Within DFT (r2SCAN), Th2NiC2 (I4/mmm, no. 139) is found to have a cell volume per atom of 17 Å3/atom.
As measured, InS (Pnnm) has a volume of 23.29 Å³/atom (diffraction). Within HSE06+D3, indium monosulfide (InS) (R3m, no. 160) is found to have a cell volume per atom of 25 Å3/atom.
LaTiN2 (R-3m, no. 166) was studied in DFT (r2SCAN), where its cell volume per atom equals 13 Å3/atom.
TbCr6Ge6 (Amm2) was studied in DFT (r2SCAN), where its cell volume per atom equals 16 Å3/atom.
Experimentally, P2Te2O9 (Cc) has a volume of 13.21 Å³/atom (298 K, diffraction). P2Te2O9 (Cc, no. 9) was studied in r2SCAN+rVV10, where its cell volume per atom equals 13 Å3/atom.
Measurements on SrMgF4 (P21) find a volume of 13.31 Å³/atom (298 K, diffraction). strontium magnesium fluoride (SrMgF4) (Cmc21, no. 36) was studied in r2SCAN+rVV10, where its cell volume per atom equals 13 Å3/atom.
In experiments on BaCl2 (Pnma), the volume is 29.24 Å³/atom (diffraction). Within optB86b-vdW, cotunnite-type barium chloride is found to have a cell volume per atom of 29 Å3/atom.
Within HSE06+D3, ZnIn2SnSb4 (I-42m, no. 121) is found to have a cell volume per atom of 32 Å3/atom.
Within DFT (r2SCAN), LaVN3 (P21/c, no. 14) is found to have a cell volume per atom of 15 Å3/atom.
Within DFT (r2SCAN), GdRu2Al10 (Cmcm, no. 63) is found to have a cell volume per atom of 16 Å3/atom.
Within DFT (r2SCAN), SrAg3O4 (Pm-3n) is found to have a cell volume per atom of 14 Å3/atom.
Within DFT (r2SCAN), Sr2Rh12Bi7 (P-6, no. 174) is found to have a cell volume per atom of 20 Å3/atom.
Within DFT (PBEsol), CaLaGe3 (Fmmm) is found to have a cell volume per atom of 25 Å3/atom.
Within optB86b-vdW, LaMg2Bi2 (P-3m1, no. 164) is found to have a cell volume per atom of 31 Å3/atom.
Within r2SCAN+U, Ca3Mo2O7 (Cc, no. 9) is found to have a cell volume per atom of 13 Å3/atom.
NaRu2V3O12 (P-1) was studied in r2SCAN+U, where its cell volume per atom equals 13 Å3/atom.
Within r2SCAN+rVV10, Y2CoSi2 (C2/m, no. 12) is found to have a cell volume per atom of 19 Å3/atom.
Within hybrid DFT (HSE06), Ba2Ca2Sb2O (I4/mmm, no. 139) is found to have a cell volume per atom of 30 Å3/atom.
Within DFT (r2SCAN), Li3Ir (Pnma) is found to have a cell volume per atom of 14 Å3/atom.
Within r2SCANh, Cu2CdGeTe3S (Cm, no. 8) is found to have a cell volume per atom of 26 Å3/atom.
Within DFT (r2SCAN), Sc9Al3N2 (P-3m1, no. 164) is found to have a cell volume per atom of 19 Å3/atom.
In6Se3S2 (R-3m) was studied in r2SCAN+rVV10, where its cell volume per atom equals 25 Å3/atom.
Hg2ZnS3 (Cmc21, no. 36) was studied in HSEsol, where its cell volume per atom equals 23 Å3/atom.
Within DFT (r2SCAN), Ga3AlP4 (I-42m, no. 121) is found to have a cell volume per atom of 20 Å3/atom.